DFT results

Formula  Symmetry  System  Theory  Result  measured
1T-PtSe2  P-3m1  -  PBE+D3(BJ)  lattice parameter a 3.772 Å; lattice parameter c 4.818 Å  a = 3.728, c = 5.081 Å (1T)
CdCl2-type CdBr2  -  -  r²SCAN+D3(BJ)  lattice parameter a 3.989 Å; lattice parameter c 18.94 Å; ρ 5.195 g/cm3; average distance from each atom to its closest neighbor 2.784 Å; avg. interlayer spacing 6.313 Å  a = 3.96, c = 18.8 Å (C19), density 5.192 g/cm³ (C19)
α-V2O5  Pmmn  N substituting for O (1-fold site), 10% N  PBE+D3(BJ)  lattice parameter a 3.585 Å; cell length b 11.86 Å; lattice parameter c 4.138 Å; mean dopant–nearest-neighbour distance 1.682 Å; volume change per atom -2.263 %  -
hafnium zirconium nitride HfZr3N4  Cmmm, #65  P replacing N (PN) (next to 2 Hf and 4 Zr), 25% P doping  DFT (r2SCAN)  lattice parameter a 6.786 Å; cell length b 9.553 Å; lattice parameter c 3.339 Å; doped-site bond distance d_avg, averaged over the 6 nearest neighbours 2.523 Å; volume change per atom 13.41 %  -
cadmium mercury iodide CdHg3I8  Pmm2, #25  -  PBE+D3(BJ)  lattice parameter a 4.410 Å; cell length b 8.816 Å; lattice parameter c 12.41 Å; ρ 5.950 g/cm3; average distance from each atom to its closest neighbor 2.830 Å; average nearest-neighbor distance around I (CN = 2) 2.832 Å  -
magnesium zinc oxide Mg2ZnO3  I4/mmm, #139  at a (001) biaxial strain of +0.75%  DFT (PBEsol)  lattice parameter a 3.019 Å; lattice parameter c 12.60 Å  -
Pb2SSe  P3m1, #156  -  DFT (PBEsol)  lattice parameter a 5.040 Å; lattice parameter c 6.019 Å  -
K2NiF4-type CdRb2Cl4  -  -  DFT (PBEsol)  lattice parameter a 5.194 Å; lattice parameter c 16.01 Å  a = 5.195, c = 16.13 Å (single crystal, 295 K, single-crystal X-ray diffraction)
potassium lithium niobium oxide KLi4NbO5  P-1, #2  W replacing Nb (WNb), 1 out of 4  DFT (PBEsol)  lattice parameter a 5.756 Å; cell length b 5.872 Å; lattice parameter c 8.155 Å; doped-site bond distance d_avg, averaged over the 5 nearest neighbours 1.960 Å; volume change per atom -0.282 %  -
Sr-Al compound SrAl4  I4/mmm, #139  Y replacing Sr (YSr), 1 out of 5  DFT (PBE)  lattice parameter a 4.434 Å; lattice parameter c 11.17 Å; doped-site bond distance d_avg, averaged over the 16 nearest neighbours 3.458 Å; volume change per atom -2.088 %  -
Cd6Se5Te  P3m1, #156  -  DFT (PBEsol)  lattice parameter a 4.348 Å; lattice parameter c 21.33 Å  -
sodium tantalum niobium oxide Na2TaNbO6  P4/mmm, #123  -  DFT (PBE)  lattice parameter a 3.977 Å; lattice parameter c 7.954 Å; ρ 5.488 g/cm3; average distance from each atom to its closest neighbor 2.149 Å; average nearest-neighbor distance around Nb (CN = 6) 1.987 Å  -